silver platinum gold oxide AgPtAuO₂ [C2/m, no. 12] by r2SCAN meta-GGA => volume 14.2 Å³ per atom
CaCoCrWSe₆ [P1̄, no. 2] by r2SCAN meta-GGA => calculated density 6.03 g/cm^3, E_compound − E_competing phases 86 meV per atom, cohesive energy (E_coh) 4.20 eV atom⁻¹
YMgIr₂BeZn [Cm, no. 8] by r2SCAN meta-GGA => magnetic moment per atom 0.00 μB per atom
rhenium silicide Re₂Si [Pnma, no. 62] by r2SCAN meta-GGA => calculated density 16.12 g/cm^3, E_compound − E_competing phases 19 meV per atom, cohesive energy (E_coh) 6.82 eV atom⁻¹, density of states at the Fermi level 0.52 per eV per atom
intermetallic Mn₃CoGa₂ [Cmmm, no. 65] by r2SCAN meta-GGA => magnetic moment per atom 2.06 μB per atom
CoAlCrBSe₆ [C2/m, no. 12] by r2SCAN+rVV10 => heat of formation -0.51 eV atom⁻¹
hafnium selenide HfSe [Pnma, no. 62] by r2SCAN+rVV10 => calculated density 10.92 g/cm^3, E_compound − E_competing phases 106 meV per atom, cohesive energy (E_coh) 5.96 eV atom⁻¹, density of states at the Fermi level 0.28 per eV per atom
BaZnW2Te6 [P2] by r2SCAN meta-GGA => magnetic moment per atom 0.00 μB per atom
lanthanum vanadium fluoride LaVF₇ [P2₁2₁2₁, no. 19] by r2SCAN+U+rVV10 (remark: the magnetic order is undecided) => magnetic moment per atom 0.11 μB per atom
CoC (cobalt monocarbide) [P3̄m1, no. 164] by r2SCAN+rVV10 => heat of formation 0.18 eV atom⁻¹
magnesium tungsten nitride Mg₃W₇N₁₂ [P3̄1m, no. 162], start: HSE06 by G0W0 from HSE06 with spin-orbit coupling => G₀W₀ margin of the topological class 0.04 eV, E_inv (G0W0, negative for inverted bands) -0.04 eV
MoMnSb2 [P21/m] by r2SCAN meta-GGA => volume 20.3 Å³ per atom
Mn2PtGe [P4/mmm] by r2SCAN meta-GGA => magnetic moment per atom 0.00 μB per atom
CuSbSe₂ (copper antimony diselenide) [P3m1, no. 156] by r2SCAN+rVV10 => heat of formation -0.20 eV atom⁻¹ [experiment: CuSbSe2 (Pnma): formation enthalpy = -98.4 kJ/mol (at 298 K, by electromotive force measurements)]
Ge6Sb [R-3m] by r2SCAN meta-GGA => magnetic moment per atom 0.00 μB per atom
AuSb₄P₅ [P2₁, no. 4] by r2SCAN+rVV10 => calculated density 5.86 g/cm^3, E_compound − E_competing phases 68 meV per atom, cohesive energy (E_coh) 3.24 eV atom⁻¹, density of states at the Fermi level 0.15 per eV per atom